Calculated properties

With DFT-r2SCAN, we obtain for Mo2Ti [P63/mmc, no. 194] (fixed TiCr2 cell) a D(E) averaged from about 0.4 eV below to about 0.4 eV above EF of 0.658 states/eV per atom.
Calculations on ZrFr2H6 [P-3m1, no. 164] with RS-DDH yield a computed minimum direct energy gap of 3.477 eV.
Calculations on GaHf2Si2 [Immm, no. 71] with DFT-r2SCAN yield an E_f of -0.6 eV atom⁻¹.
With DFT-r2SCAN, we obtain for In6AuCuPd8 [I4/mmm, no. 139] (-1.5% [100] uniaxial strain) a D(E) averaged from about 0.4 eV below to about 0.4 eV above EF of 0.322 states/eV per atom, a strain energy per atom of 0.729 meV per atom and a stress along the uniaxial loading direction (positive for tension) of -1.117 GPa.
Calculations on HfZnO3 [R-3, no. 148] with DFT-HSE06 yield a computed minimum direct energy gap of 6.102 eV.
Calculations on Eu2PtCuAl4 [Amm2] with DFT-HSE06 yield a D(E) averaged from about 0.2 eV below to about 0.2 eV above EF of 0.398 states/eV per atom, a DOS spin polarization near EF of -0.56 % and a largest local magnetic moment (spin contribution) of 6.981 μB.
Calculations on VNbWRu3 [P4mm] (+1.6% biaxial strain in the (001) plane) with OFR2 yield a D(E) averaged from about 0.2 eV below to about 0.2 eV above EF of 0.918 states/eV per atom.
With DFT-r2SCAN, we obtain for Co2AgCu2 [I4mm] an E_f of 0.2 eV atom⁻¹.
With PET-MAD-S 1.6 (machine-learned potential), we obtain for Pb3Si3N8 [P-6, no. 174] ((0001) plane strained biaxially by +0.8%) a strain energy per atom of 1.123 meV per atom and an average in-plane stress (σxx + σyy)/2 (tensile > 0) of 1.605 GPa.
Calculations on PbCoZrLi [F-43m, no. 216] with DFT-r2SCAN yield a volume per atom of 16 Å³ per atom.
With rVV10, we obtain for AsS2 [R-3m, no. 166] an E_f of -0.1 eV atom⁻¹.
With DFT-r2SCAN, we obtain for Ir7Ge [Fm-3m, no. 225] a ρ_calc of 20.69 g/cm³, a mean nearest-neighbor separation of 2.720 Å, an a-axis lattice constant of 7.693 Å and an average distance from the Ir site to its 12 nearest neighbors of 2.720 Å.
With rVV10, we obtain for C4H10N2O4 [P212121, no. 19] a volume per atom of 8 Å³ per atom. Experiment gives it a volume of 8.11 Å³/atom (diffraction).
Calculations on SrCuO2 [Cmcm] (+3.38% shear strain between [001] and [100]) with DFT-r2SCAN yield a D(E) averaged from about 0.2 eV below to about 0.2 eV above EF of 0.169 states/eV per atom, a strain energy per atom of 1.858 meV per atom and a shearing stress (τ) of 1.226 GPa.
With DFT-r2SCAN, we obtain for MoN [Pnma, no. 62] a B0 of 347 GPa. As measured, MoN (hexagonal delta, P63mc) has a bulk modulus of 335 GPa (powder, synchrotron XRD in diamond-anvil cell).
Calculations on Nb2ScKO6 [I-42m, no. 121] with DFT-r2SCAN yield a volume per atom of 12 Å³ per atom.